crystal & space group & system & method & remark & result & observed \\
\hline
PbGeSi & C2/m & - & DFT-r2SCAN & - & density 6.302 g/cm³; mean distance to the nearest neighbour 2.502 Å; lattice constant a 14.01 Å; lattice constant b 4.198 Å; lattice constant c 6.091 Å; β of the conventional cell 115.0 ° & - \\
InGaV$_2$O$_8$ & C2/m & - & DFT-HSE06 & doubtful: it includes the strain energy of another functional's geometry & energy of mixing from InVO4 and GaVO4 in the Cmcm structure -0.387 meV/atom & - \\
MgGdCu2 & Fm-3m & - & DFT-r2SCAN & - & net magnetic moment 1.93 μB per atom & - \\
MgNi2Al & P4/mmm & on the lattice of MgPt2Al & HISS & - & density of states within about 0.2 eV of the Fermi level 0.399 states/eV per atom; mean Fermi velocity 6.007 10⁵ m/s & - \\
TiPd$_2$ & I4/mmm & uniaxially strained by -3% along [001] & AM05 & - & computed band gap 0.00 eV & - \\
NaF$_2$ & C2/m & - & HSEsol & - & computed smallest direct gap 2.292 eV & - \\
Fr2Li3I2Br3 & C2/m & - & DFT-PBEsol & - & mean electron effective mass 0.30 electron masses & - \\
stannite copper manganese tin sulfide & I-42m & - & DFT-HSE06 & - & net magnetic moment 0.62 μB per atom & saturation moment per atom = 0.5875 μB (in a saturating field, 1.4 K, vibrating-sample magnetometry) \\
hcp titanium & - & - & WC & - & density of states within about 0.2 eV of the Fermi level 1.166 states/eV per atom; mean Fermi velocity 2.637 10⁵ m/s & - \\
Cs$_2$GeF$_2$Cl$_4$ & I4/mmm & +2% isotropic strain within the (001) plane & DFT-r2SCAN & - & static dielectric constant 5.8 & - \\
ZnHfO$_3$ & R-3 & - & LAK & - & computed band gap 4.68 eV & - \\
TiGe$_2$O$_6$ & P-31m & - & DFT-PBEsol & - & static dielectric constant 36.6 & - \\
BaIn$_2$ & P6$_3$/mmc & - & DFT-PBEsol & - & elastic constant C44 36.80 GPa; Poisson's ratio (Hill average) 0.201; longitudinal speed of sound in a polycrystal 3.319 km/s; transverse speed of sound in a polycrystal 2.030 km/s; elastic Debye temperature 211.3 K & - \\
MgZn$_2$C$_3$N$_6$ & C2/m & - & PET-MAD-S 1.6 (machine-learned potential) & - & shear modulus (Hill average) 39.72 GPa; Young's modulus (Hill average) 106.5 GPa; highest zone-centre vibration of the computed cell 2037 cm⁻¹; energy of mixing from MgCN2 and ZnCN2 in the R-3m structure 3.315 meV/atom; Poisson's ratio (Hill average) 0.341; longitudinal speed of sound in a polycrystal 6.787 km/s & - \\
CaRuCoAs$_2$ & I-4m2 & - & DFT-r2SCAN & - & resistivity at 300 K 48.5 μΩ cm & - \\
1T-TiS2 & P-3m1 & - & HSEsol & - & computed band gap 0.52 eV & optical gap = 0.7 eV (C6, 298 K, Ti1+xS2, x near 0) \\